Calculated properties

D019 WCo3 in P63/mmc, -2% uniaxial strain along [0001] by PBEsol (remark: without LO-TO splitting) => maximum zone-center phonon frequency (no LO-TO splitting) 335 cm^-1
wurtzite beryllium telluride, +1.5% (11-20) biaxial strain by r2SCAN => minimum optical phonon frequency ω_min at the Γ point (imaginary modes negative) 70.22 cm^-1, average lattice thermal conductivity at 300 K 51.75 W/mK, in-plane (⊥ c) lattice thermal conductivity at 300 K 52.43 W/mK, c-axis component of the lattice thermal conductivity tensor at 300 K 50.39 W/mK, average lattice thermal conductivity of the isotopically pure crystal at 300 K 91.72 W/mK
Ca₂CuAuO₄ in P4/mmm, No. 123 by optB86b-vdW (remark: doubtful: it includes the strain energy of another functional's geometry) => E_f -1.77 eV per atom
Y2NiAg in Amm2 by HSE06 => E_f -0.32 eV per atom
Mo₂SbP in Pmn2₁, No. 31 by PBEsol => E_f -0.26 eV per atom
2Ha-tantalum(IV) selenide, +1.6% [1-100] uniaxial strain by HSE06+D3(BJ) (remark: without LO-TO splitting) => maximum zone-center phonon frequency (no LO-TO splitting) 282 cm^-1
Al₄P₃As in R3m, No. 160, at p = 2 GPa by PBEsol => minimum optical phonon frequency ω_min at the Γ point (imaginary modes negative) 65.01 cm^-1, average lattice thermal conductivity at 300 K 42.43 W/mK, in-plane (⊥ c) lattice thermal conductivity at 300 K 49.94 W/mK, average lattice thermal conductivity of the isotopically pure crystal at 300 K 42.43 W/mK
Mg2Pt3As in R-3m, on the lattice of Mg2Ni3As by r2SCAN => minimum optical phonon frequency ω_min at the Γ point (imaginary modes negative) -91.77 cm^-1
K5AuO2S in P4/mmm by mBJ => electron effective mass m* 1.18 mₑ
Ag₂CdZrTe₄ in I-42m, No. 121 by PET-OMat-S (machine-learned potential) => mean atomic volume 34.7 Å3/atom
trilead tetraoxide in Pbam, No. 55, +1.5% [010] uniaxial strain by PBEsol => minimum optical phonon frequency ω_min at the Γ point (imaginary modes negative) 29.83 cm^-1, average high-frequency dielectric constant 6.856, polarization-averaged long-wavelength refractive index 2.618; vs expt.: unstrained Pb3O4 (P42/mbc): refractive index 2.42 (at 671 nm, mineralogical index in lithium light)
Y₃C₂ in R-3m, No. 166 by r²SCAN+D3(BJ) => electronic DOS in a window of about ±0.2 eV centered on the Fermi energy 0.272 states/eV per atom